{"formula": "Cd5SeTe4", "sg": "R3m", "xc": "bond-order (force field)", "GH [GPa]": 16.80, "Young's modulus E in the Hill approximation [GPa]": 44.11, "elastic tensor component C11 [GPa]": 64.00, "elastic tensor component C12 [GPa]": 28.71, "elastic tensor component C13 [GPa]": 25.38, "elastic tensor component C33 [GPa]": 66.88}
{"formula": "Sn4Ge8SeS3Te8", "sg": "P3m1", "xc": "PET-MAD-S 1.6 (machine-learned potential)", "GH [GPa]": 20.16, "Young's modulus E in the Hill approximation [GPa]": 48.96, "elastic tensor component C11 [GPa]": 76.00, "elastic tensor component C12 [GPa]": 17.94, "elastic tensor component C13 [GPa]": 20.59, "elastic tensor component C33 [GPa]": 25.00}
{"formula": "Hf3Zr3N8", "sg": "R-3m", "xc": "PET-OMat-S (machine-learned potential)", "GH [GPa]": 72.16, "Young's modulus E in the Hill approximation [GPa]": 193.2, "largest normal-mode wavenumber at the simulation cell's Brillouin-zone center [1/cm]": 772.3, "ΔH_mix relative to Hf3N4 (Fd-3m) and Zr3N4 (Fd-3m) [meV per atom]": -10.34, "isotropic Poisson ratio (VRH)": 0.339, "longitudinal acoustic velocity (polycrystalline average) [km s⁻¹]": 6.048}
{"formula": "Ag1 Cu1 In4", "sg": "I422, no. 97", "xc": "MACE-MPA-0 (machine-learned potential)", "GH [GPa]": 11.94, "Young's modulus E in the Hill approximation [GPa]": 33.35, "elastic tensor component C11 [GPa]": 73.27, "elastic tensor component C12 [GPa]": 46.89, "elastic tensor component C13 [GPa]": 41.87, "elastic tensor component C33 [GPa]": 75.47}
{"formula": "Br1 F1 Na2", "sg": "P4/mmm, no. 123", "xc": "PET-MAD-S 1.6 (machine-learned potential)", "GH [GPa]": 16.27, "Young's modulus E in the Hill approximation [GPa]": 41.07, "ΔH_mix relative to NaF (Fm-3m) and NaBr (Fm-3m) [meV per atom]": 228.6, "isotropic Poisson ratio (VRH)": 0.262, "longitudinal acoustic velocity (polycrystalline average) [km s⁻¹]": 4.152, "transverse acoustic velocity vT in polycrystalline form [km s⁻¹]": 2.357}
{"formula": "Ti2PBr", "sg": "P-6m2", "xc": "SevenNet-l3i5 (machine-learned potential)", "remark": "doubtful: it relaxed to a cell whose proportions differ from the given one's by over 8%", "GH [GPa]": 77.63, "Young's modulus E in the Hill approximation [GPa]": 188.1, "elastic tensor component C11 [GPa]": 185.2, "elastic tensor component C12 [GPa]": 55.89, "elastic tensor component C13 [GPa]": 77.63, "elastic tensor component C33 [GPa]": 186.3}
{"formula": "Mg12Co5Ni", "sg": "C222", "xc": "MACE-MPA-0 (machine-learned potential)", "GH [GPa]": 24.83, "Young's modulus E in the Hill approximation [GPa]": 65.91, "largest normal-mode wavenumber at the simulation cell's Brillouin-zone center [1/cm]": 278.5, "ΔH_mix relative to Mg2Ni (P6222) and Mg2Co (P6222) [meV per atom]": 3.096}
{"formula": "Ag1 As1 Na2", "sg": "Cmcm, no. 63", "xc": "PET-MAD-S 1.6 (machine-learned potential)", "GH [GPa]": 17.13, "Young's modulus E in the Hill approximation [GPa]": 42.92, "isotropic Poisson ratio (VRH)": 0.253, "longitudinal acoustic velocity (polycrystalline average) [km s⁻¹]": 3.518, "transverse acoustic velocity vT in polycrystalline form [km s⁻¹]": 2.024, "Debye temperature ΘD from the average sound velocity [K]": 236.3}
{"formula": "Au3 Nb1 S3 Se1", "sg": "R3m, no. 160", "xc": "PET-OMAD-S (machine-learned potential)", "GH [GPa]": 22.22, "Young's modulus E in the Hill approximation [GPa]": 56.30, "largest normal-mode wavenumber at the simulation cell's Brillouin-zone center [1/cm]": 378.0}
{"formula": "ordered Ge1.5Sn0.5SiN4", "sg": "P1, no. 1", "xc": "PET-MAD-S 1.6 (machine-learned potential)", "GH [GPa]": 105.3, "Young's modulus E in the Hill approximation [GPa]": 271.8, "largest normal-mode wavenumber at the simulation cell's Brillouin-zone center [1/cm]": 937.1, "ΔH_mix relative to Ge3Si3N8 (C2) and Ge3Sn3N8 (C2) [meV per atom]": 53.88, "isotropic Poisson ratio (VRH)": 0.290, "estimated Vickers hardness (empirical correlation) [GPa]": 15.90}
{"formula": "AlInN2", "sg": "P-4m2", "xc": "GGA-PBE", "GH [GPa]": 78.63, "Young's modulus E in the Hill approximation [GPa]": 201.8, "ΔH_mix relative to InN (F-43m) and AlN (F-43m) [meV per atom]": 63.12, "isotropic Poisson ratio (VRH)": 0.283, "longitudinal acoustic velocity (polycrystalline average) [km s⁻¹]": 6.955, "transverse acoustic velocity vT in polycrystalline form [km s⁻¹]": 3.824}
{"formula": "ordered In0.5Ga0.5AlO3", "sg": "Cm, no. 8", "xc": "SevenNet-0+D3(BJ) (machine-learned potential)", "GH [GPa]": 60.39, "Young's modulus E in the Hill approximation [GPa]": 160.0, "largest normal-mode wavenumber at the simulation cell's Brillouin-zone center [1/cm]": 746.8, "isotropic Poisson ratio (VRH)": 0.325, "longitudinal acoustic velocity (polycrystalline average) [km s⁻¹]": 6.768, "transverse acoustic velocity vT in polycrystalline form [km s⁻¹]": 3.447}
{"formula": "Al2 As6 Ga3 Sc1", "sg": "P31m, no. 157", "xc": "PET-MAD-S 1.6 (machine-learned potential)", "GH [GPa]": 28.14, "Young's modulus E in the Hill approximation [GPa]": 73.73, "largest normal-mode wavenumber at the simulation cell's Brillouin-zone center [1/cm]": 353.3, "ΔH_mix relative to AlGaAs2 (P3m1) and ScGaAs2 (P3m1) [meV per atom]": 13.22}
{"formula": "Co2 Ni3", "sg": "Immm, no. 71", "xc": "MEAM (force field)", "GH [GPa]": 88.84, "Young's modulus E in the Hill approximation [GPa]": 232.3, "isotropic Poisson ratio (VRH)": 0.307, "longitudinal acoustic velocity (polycrystalline average) [km s⁻¹]": 5.996, "transverse acoustic velocity vT in polycrystalline form [km s⁻¹]": 3.163, "Debye temperature ΘD from the average sound velocity [K]": 473.5, "expt.": "Co0.4Ni0.6 (alloy, Fm-3m): Young's modulus = 199.07 GPa (film, electrodeposited)"}
{"formula": "Ba1 O6 Sn1 Sr1 Ti1", "sg": "Pmmm, no. 47", "xc": "rigid-ion Morse (force field)", "GH [GPa]": 90.87, "Young's modulus E in the Hill approximation [GPa]": 229.2, "largest normal-mode wavenumber at the simulation cell's Brillouin-zone center [1/cm]": 751.4}
{"formula": "ordered GaP0.5Sb0.5", "sg": "C2, no. 5", "xc": "r²SCAN", "GH [GPa]": 43.48, "Young's modulus E in the Hill approximation [GPa]": 107.2, "isotropic Poisson ratio (VRH)": 0.233, "longitudinal acoustic velocity (polycrystalline average) [km s⁻¹]": 5.003, "transverse acoustic velocity vT in polycrystalline form [km s⁻¹]": 2.951, "Debye temperature ΘD from the average sound velocity [K]": 336.1}
{"formula": "Ni1 Ru1 Si1", "sg": "P-62m, no. 189", "xc": "PET-OMat-S (machine-learned potential)", "GH [GPa]": 64.28, "Young's modulus E in the Hill approximation [GPa]": 175.0, "elastic tensor component C11 [GPa]": 316.7, "elastic tensor component C12 [GPa]": 225.3, "elastic tensor component C13 [GPa]": 170.8, "elastic tensor component C33 [GPa]": 213.3}
{"formula": "Cd3 Mg3 S5 Se1", "sg": "P31m, no. 157", "xc": "MACE-MPA-0 (machine-learned potential)", "GH [GPa]": 14.53, "Young's modulus E in the Hill approximation [GPa]": 39.62, "largest normal-mode wavenumber at the simulation cell's Brillouin-zone center [1/cm]": 295.2, "ΔH_mix relative to MgCdS2 (P3m1) and MgCdSe2 (P3m1) [meV per atom]": 2.446, "isotropic Poisson ratio (VRH)": 0.364, "longitudinal acoustic velocity (polycrystalline average) [km s⁻¹]": 4.375}
{"formula": "Ba2 Bi1 Sb1 Zn1", "sg": "Ima2, no. 46", "xc": "PET-OMAD-S (machine-learned potential)", "GH [GPa]": 15.67, "Young's modulus E in the Hill approximation [GPa]": 40.12, "largest normal-mode wavenumber at the simulation cell's Brillouin-zone center [1/cm]": 161.4, "ΔH_mix relative to Ba2ZnBi2 (Ibam) and Ba2ZnSb2 (Ibam) [meV per atom]": 1.747}
{"formula": "Mg2SiO4", "sg": "Fd-3m", "xc": "MACE-MPA-0 (machine-learned potential)", "GH [GPa]": 109.1, "Young's modulus E in the Hill approximation [GPa]": 267.1, "elastic tensor component C11 [GPa]": 285.5, "elastic tensor component C12 [GPa]": 98.94, "elastic tensor component C44 [GPa]": 121.2, "expt.": "shear modulus = 119 GPa (ringwoodite, anhydrous), C11 = 327 GPa (γ, ringwoodite, spinel, 298 K), C12 = 112 GPa (ringwoodite, single crystal, 298 K, adiabatic), C44 = 126 GPa (ringwoodite, single crystal, 298 K, adiabatic); Mg2SiO4 (Pnma): Young's modulus = 198 GPa (296 K, from the bulk modulus and Poisson's ratio measured by Chung)"}
{"formula": "TaNbN2", "sg": "P-6m2", "xc": "PET-OMat-S (machine-learned potential)", "GH [GPa]": 218.0, "Young's modulus E in the Hill approximation [GPa]": 536.4, "elastic tensor component C11 [GPa]": 615.6, "elastic tensor component C12 [GPa]": 192.0, "elastic tensor component C13 [GPa]": 151.6, "elastic tensor component C33 [GPa]": 770.8}
{"formula": "Mo", "sg": "Im-3m", "xc": "PET-OMat-S (machine-learned potential)", "GH [GPa]": 110.2, "Young's modulus E in the Hill approximation [GPa]": 287.7, "elastic tensor component C11 [GPa]": 434.9, "elastic tensor component C12 [GPa]": 152.1, "elastic tensor component C44 [GPa]": 93.22, "expt.": "shear modulus = 125.6 GPa (bcc, polycrystal, 298 K), Young's modulus = 324 GPa (bcc), C11 = 463 GPa (bcc, single crystal, 300 K), C12 = 172 GPa (single crystal, 293 K), C44 = 109 GPa (bcc, single crystal)"}
{"formula": "ordered Cd0.5Hg0.5S0.25Se0.75", "sg": "Pm, no. 6", "xc": "GGA-PBEsol", "remark": "doubtful", "GH [GPa]": 13.41, "Young's modulus E in the Hill approximation [GPa]": 37.12, "isotropic Poisson ratio (VRH)": 0.384, "longitudinal acoustic velocity (polycrystalline average) [km s⁻¹]": 3.262, "transverse acoustic velocity vT in polycrystalline form [km s⁻¹]": 1.415, "Debye temperature ΘD from the average sound velocity [K]": 157.2}
{"formula": "Ge4 Pb1 Si2 Sn1", "sg": "I-4, no. 82", "xc": "PET-OMAD-S (machine-learned potential)", "GH [GPa]": 28.49, "Young's modulus E in the Hill approximation [GPa]": 73.55, "largest normal-mode wavenumber at the simulation cell's Brillouin-zone center [1/cm]": 373.9, "ΔH_mix relative to SnSi3Ge4 (I-42m) and SnPb3Ge4 (I-42m) [meV per atom]": 8.584, "isotropic Poisson ratio (VRH)": 0.291, "longitudinal acoustic velocity (polycrystalline average) [km s⁻¹]": 4.170}